DFT results

1. RhBaSO6 in P312: GGA-PBEsol (remark: doubtful: the average over energy may be far from the value at the Fermi level itself, and can even change the other way) density of electronic states g(E) within roughly 0.2 eV on either side of the Fermi level 0.542 states/eV per atom
2. CoIr4Fe3 in I4/mmm: PBEsol+SOC density of electronic states g(E) within roughly 0.4 eV on either side of the Fermi level 1.298 states/eV per atom, largest atomic spin magnetic moment 2.100 μB, maximum absolute m_orb over all atomic sites 0.082 μB
3. AuInS2 in P42/m, +1% biaxial strain in the (001) plane: MGGAC (remark: doubtful) hole effective mass (harmonic mean over directions) 1.569 m0
4. ZnGe3C2 in P3m1: HSE (remark: doubtful) density of electronic states g(E) within roughly 0.2 eV on either side of the Fermi level 0.276 states/eV per atom
5. AsO in C2/c, at 3 GPa: rMS-RPBEl electron effective mass 0.77 m0
6. In2NiIrMg4 in P-6m2: HSE (remark: without LO-TO splitting) top zone-centre optical mode 300 1/cm
7. Ni5Fe2W in I4/mmm: PET-OMat-S (machine-learned potential) bulk modulus K 197 GPa
8. fluorite-type Sn2Pt, +0.75% biaxial strain in the (111) plane: MS1 V/N 22 Å^3/atom; vs lab value: unstrained Sn2Pt (Fm-3m): volume = 22.19 Å³/atom (diffraction)